Simulation summary

Crystal & Symmetry & Functional & Result & experiment \\
\hline
dibismuth tritelluride & R$\bar{3}$m, no. 166 & GFN1-xTB (tight binding) & average volume per atom 30.2 Å3/atom & volume 33.95 Å³/atom (diffraction) \\
rock-salt YSb & Fm-3m & PBE & average DOS within approximately ±0.2 eV of the Fermi level 0.143 states/eV per atom; Hill-averaged shear modulus G$_{H}$ 36.00 GPa; VRH Young's modulus 90.22 GPa; elastic stiffness constant C$_{11}$ 147.2 GPa; elastic stiffness constant C$_{12}$ 17.73 GPa; elastic stiffness constant C$_{44}$ 23.78 GPa & - \\